rhombohedral LiBiO$_3$ [No. 161], pressure: 12 GPa; DFT-LDA; average volume per atom: 10.3 Å^3/atom
hexagonal LiErTa [No. 194]; r2SCAN meta-GGA (remark: doubtful); average volume per atom: 20.6 Å^3/atom
tetragonal SnGeTe$_2$ [No. 123]; SCAN; average volume per atom: 28.9 Å^3/atom
post-perovskite CaIrO$_3$, -1% (001) biaxial strain; PET-OMat-S (machine-learned potential); average volume per atom: 11.5 Å^3/atom [observed: unstrained CaIrO3 (Cmcm): volume = 11.34 Å³/atom (298 K, diffraction)]
tetragonal Ca$_2$Pb$_3$SnSb$_2$ [No. 115]; PET-OMAD-S (machine-learned potential); average volume per atom: 27.6 Å^3/atom
Hf5SiN8 [R-3m]; vdW-DF-cx; average volume per atom: 12.3 Å^3/atom
cubic CsOs$_2$O$_6$ [No. 227], -3% (001) biaxial strain; PET-OMAD-S (machine-learned potential); average volume per atom: 13.9 Å^3/atom
cubic CaGa$_6$ [No. 221]; MACE-MPA-0 (machine-learned potential); average volume per atom: 30.7 Å^3/atom
rhombohedral GeSi$_3$C [No. 160], +3.6% (0001) biaxial strain; rev-vdW-DF2; average volume per atom: 18.1 Å^3/atom
hexagonal Na$_3$Sb [No. 194], pressure: 8 GPa; r2SCAN meta-GGA; average volume per atom: 23.0 Å^3/atom [observed: Na3Sb (P63/mmc) at ambient pressure: volume = 29.48 Å³/atom (diffraction)]
trigonal Ti$_2$ZrS$_3$Se$_3$ [No. 156], uniaxial strain ε = +4.5% along [1$\bar{1}$00]; rev-vdW-DF2; average volume per atom: 21.7 Å^3/atom
trigonal GaAlP$_2$ [No. 156], uniaxial strain ε = +1% along [1$\bar{1}$00]; DFT (PBEsol); average volume per atom: 20.5 Å^3/atom
rock-salt HfN [Fm-3m]; DFT (PBE); average volume per atom: 11.7 Å^3/atom [observed: volume = 11.53 Å³/atom (diffraction)]
orthorhombic Al$_4$P$_3$Sb [No. 38]; r2SCAN meta-GGA; average volume per atom: 22.5 Å^3/atom
trigonal SnSi$_3$O$_8$ [No. 156]; r²SCAN+rVV10; average volume per atom: 19.3 Å^3/atom
orthorhombic Sb$_2$Se$_3$ [No. 62], uniaxial strain ε = -1.5% along [010]; PBE+D3(BJ); average volume per atom: 26.2 Å^3/atom [observed: unstrained Sb2Se3 (Pnma): volume = 27.09 Å³/atom (diffraction)]
cubic LiTl$_2$InF$_6$ [No. 225]; PET-OMAD-S (machine-learned potential); average volume per atom: 14.7 Å^3/atom
4H-SiC; rev-vdW-DF2; average volume per atom: 10.5 Å^3/atom [observed: SiC (R3m): volume = 10.34 Å³/atom (diffraction)]
monoclinic La$_4$CuAlO$_8$ [No. 12], +2.4% (010) biaxial strain; MACE-MPA-0 (machine-learned potential); average volume per atom: 14.3 Å^3/atom
hexagonal WMoS$_2$Se$_2$ [No. 187]; r²SCAN+rVV10; average volume per atom: 19.3 Å^3/atom
orthorhombic PtSi$_2$C$_2$Sn [No. 44], uniaxial strain ε = -1% along [100]; PET-OMat-S (machine-learned potential); average volume per atom: 14.3 Å^3/atom
Ag5NiSn2 [Pmm2], at 9 GPa; DFT-LDA; average volume per atom: 15.6 Å^3/atom
M'-YTaO$_4$ [No. 13], uniaxial strain ε = -2% along [001]; DFT (PBEsol); average volume per atom: 12.0 Å^3/atom [observed: unstrained YTaO4 (P2/c): volume = 12.22 Å³/atom (diffraction)]
Ti4CN [P2/c]; DFT-LDA; average volume per atom: 12.4 Å^3/atom
tetragonal NaCuO [No. 139]; PBE+D3(BJ); average volume per atom: 14.9 Å^3/atom [observed: volume = 15.27 Å³/atom (diffraction)]
cubic CsPbBr$_3$, uniaxial strain ε = -1.6% along [111]; PBE+D3(BJ); average volume per atom: 42.1 Å^3/atom [observed: unstrained CsPbBr3 (Pm-3m): volume = 40.45 Å³/atom (diffraction)]
hexagonal SmMn$_6$Si$_6$ [No. 191]; DFT (PBE); average volume per atom: 13.5 Å^3/atom
orthorhombic Gd$_5$Sn$_2$Ge$_2$ [No. 64]; PBE+U; average volume per atom: 27.5 Å^3/atom
monoclinic Ni$_2$Pt$_2$GeSi$_3$ [No. 6], pressure: 5 GPa; DFT (PBE); average volume per atom: 13.9 Å^3/atom
monoclinic SnGe$_2$Si [No. 8], R3m-ordered, unlike-pair fraction 75%; PET-MAD-S 1.6 (machine-learned potential); average volume per atom: 25.1 Å^3/atom
CuPt-type InGaAs$_2$, +2.4% (0001) biaxial strain; DFT (PBE); average volume per atom: 27.7 Å^3/atom
hexagonal Ta$_2$NbWC$_4$ [No. 187], -1% (0001) biaxial strain; DFT (PBEsol); average volume per atom: 10.9 Å^3/atom